First-principles data

formula, space group, system, theory, result, experiment
Co5Pd, Amm2, +1.5% biaxial strain in the (001) plane, DFT (PBEsol), density of electronic states g(E) within roughly 0.4 eV on either side of the Fermi level 0.985 states/eV per atom; degree of spin polarisation around EF -64.36 %; largest atomic spin magnetic moment 1.748 μB; mean in-plane normal stress in the tension-positive convention 5.835 GPa, -
CsAgF3 perovskite, I4/mcm, +1.5% uniaxial strain along [110], DFT (PBE), cell length a 6.513 angstrom; c-axis length 8.913 angstrom; theoretical density 5.238 g/cm^3; mean NN distance 2.316 angstrom; distance from silver to the closest atom in its first coordination shell 2.096 angstrom; longest Ag bond length in the first coordination shell 2.347 angstrom, "unstrained CsAgF3 (I4/mcm): a = 6.489, c = 8.52 Å (powder, X-ray diffraction)"
Pb3WO5BrCl, Cmcm, "-3% biaxial strain in the (010) plane, other dimensions held", DFT (PBE), calculated minimum direct band gap 2.655 eV, -
In4O4SeS, P-6m2, -0.5% biaxial strain in the (0001) plane, DFT (r2SCAN), energy relative to the unstrained structure 0.573 meV atom⁻¹; mean in-plane normal stress in the tension-positive convention -1.052 GPa, -